{"formula": "Cs2Co2O5", "sg": "P-3c1", "xc": "DFT (r2SCAN)", "magnetic energy difference ΔE = E_other − EFM (lowest-energy other order) [meV per magnetic atom]": -527}
{"formula": "Al1 Ge1 Sr1", "sg": "P6₃/mmc, #194", "xc": "DFT (r2SCAN)", "calculated energy band gap [eV]": 0.00, "measured": "Al1 Ge1 Sr1 (P-6m2): band gap 0 eV (a metal, no gap)"}
{"formula": "inverse perovskite LiSrH₃", "xc": "DFT (PBE)", "formation enthalpy [eV per atom]": -0.51}
{"formula": "Al1 H6 Na3", "sg": "P2₁/c, #14", "xc": "DFT (r2SCAN)", "calculated direct gap Eg^dir [eV]": 3.54}